optB86b-vdW predicts that cubic PbTiO₃ (space group No. 221) has an atomic volume of 12.2 Å^3/atom. When PbTiO3 (P4mm) is measured, the volume is 12.63 Å³/atom (diffraction).

PBEsol gives 4H-SiC (space group P63mc) (+1% biaxial strain in the (0001) plane, other dimensions held) a static ε_r of 10.7. When unstrained SiC (4H, P63mc) is measured, the static permittivity is 10.2.

r2SCAN gives zinc-blende CoN (uniaxially strained by -2.4% along [111]) a density of states N(E) averaged over approximately E_F ± 0.2 eV of 0.710 states/eV per atom, a ⟨v_F⟩ of 5.000 10⁵ m/s, a strain energy E_s of 2.995 meV atom⁻¹ and a uniaxial stress σ (positive in tension) of -4.388 GPa.

PBE0@PBE gives Mg2In2O5 (space group P63/mmc) a calculated energy gap of 3.65 eV.

RPBE+D3 gives KSrCl₃ (space group No. 127) a conduction-band effective mass of 0.48 m_0.

HSE06@PBE predicts that Na₂CO₃ (space group No. 12) ((001) plane strained biaxially by +3%) has a calculated energy gap of 5.90 eV.

PBEsol predicts that HfNb₃N₄ (space group No. 44) has an E_form of -1.50 eV atom⁻¹.

HSE06 gives HfZr₂TiO₈ (space group No. 6) a calculated energy gap of 4.60 eV.

PBEsol gives CsRbPb₂I₆ (space group No. 123) (P = 6 GPa) a cell length a of 5.818 Å, a c lattice constant of 11.70 Å, a calculated density of 5.846 g/cm^3, an average nearest-neighbor distance of 3.143 Å, a minimum first-shell distance around Rb of 3.962 Å and a distance from rubidium to the furthest atom in its first coordination sphere of 4.114 Å.

LDA gives Ba₂Rh₂N₃F₃ (space group No. 42) a density of states N(E) averaged over approximately E_F ± 0.2 eV of 0.422 states/eV per atom.

B3LYP gives SrAl2ZrO6 (space group R32) a calculated energy gap of 5.38 eV.

PBE predicts that CuMnP (space group No. 129) has a calculated energy gap of 0.00 eV.